crystal  space group  system  theory  remark  calculated band gap [eV]  experiment
K2NaInBr4  P2/m  -  TPSSh  -  3.73  -
Ca₂Mg₄Pd₃Pt  Amm2  -  GGA-PBEsol  -  0.00  -
BeZn₃STe₃  R3m  -  r²SCAN+SOC  -  0.85  -
InGaB2N4  Amm2  +2.4% uniaxial strain along [010]  HSE06  -  3.12  -
Ir₂B₃  P6₃/mmc  -  mBEEF  -  0.00  -
TiRu₄Al₃  P4/mmm  -  HISS  -  0.00  -
HfTiTe₄  Imm2  -  WC  doubtful: the cell's symmetry or starting geometry may have kept it from a lower structure  0.00  -
Ta₂O₅  Cmmm  +3% shear strain between [001] and [100]  DSH  -  4.64  unstrained Ta2O5 (phase not stated): band gap 4.0 eV (approximate)
Zr₂BiSb  R3m  -1.5% uniaxial strain along [0001]  HSE06  -  0.00  -
Pd₆Au₂Mg₃Cd  I4mm  on the lattice of Pd6Au2Zn3Cd  HSE06  -  0.00  -
NaBVO4  I-4  -  LDA  -  0.00  -
Mg2CdZnTe4  Pmm2  +1.12% shear strain between [010] and [100]  GW (G₀W₀@HSE06)  -  2.86  -
Ga₂Al₃P₃As₂  Imm2  -  LDA  -  1.35  -
Ba₄ZnAu  P4/mmm  -  HSE06  -  0.00  -
Ag₂PbO₂  C2/c  +2.4% biaxial strain in the (010) plane  r²SCAN  -  1.65  -
Hg₂Cu₃S₅  R3m  -  r²SCAN+D4  -  0.00  -
TlAuI₂  C2/m  -  GGA-PBEsol  -  1.43  -
La2PbTiO6  R-3  -  PBEsol+U  -  2.21  -
Ar  Pm-3n  at 1.5 GPa  RS-DDH  -  13.52  Ar (solid) at ambient pressure: band gap 14.2 eV (between occupied and unoccupied single-particle bands)
La₂Ni₃Ga  P6̄m2  -  HISS  -  0.00  -
BaSrLaTaO₆  Cm  -  DD-PBE0  -  5.83  -
GeBi₂Te₄  R3̄m  -  r²SCAN+rVV10  -  0.80  optical gap 0.23 eV (298 K)
delafossite CuFeO2  R-3m  -  AM05  doubtful: it relaxed to a cell whose proportions differ from the given one's by over 8%  0.00  optical gap 1.47 eV (at an unstated temperature)
SrHfPd₂  P4/mmm  -  optB86b-vdW  -  0.00  -